Compound & Space group & System & Theory & Remark & Result & experiment \\
\hline
BaTiO3 & R-3 & - & DFT (PBEsol) & without LO-TO splitting & highest-frequency Γ mode without LO–TO splitting 680 cm⁻¹ & BaTiO3 (tetragonal perovskite, P4mm): highest zone-centre phonon = 520 cm⁻¹ (powder, 300 K, Raman spectroscopy) \\
ordered LaRuSi₀.₇₅Ge₀.₂₅ & I4mm, #107 & under an applied pressure of 1.5 GPa & hybrid DFT (HSE06) & - & calculated E_gap 0.00 eV & - \\
Cu₃AsS₄ & P-43m, #215 & (001) in-plane biaxial strain of +2.4% & DFT (r2SCAN) & - & theoretical density 4.422 g/cm³; average nearest-neighbor distance 2.286 angstrom; min. S–1NN distance 2.281 angstrom; distance from sulfur to the furthest atom in its first coordination sphere 2.313 angstrom; εzz (z normal to the (001) plane) -3.029 % & unstrained Cu3AsS4 (enargite, Pmn21): density = 4.37 g/cm³ \\
K₂In₂PbSn & P4mm, #99 & - & r²SCAN+rVV10 & - & calculated E_gap 0.00 eV & - \\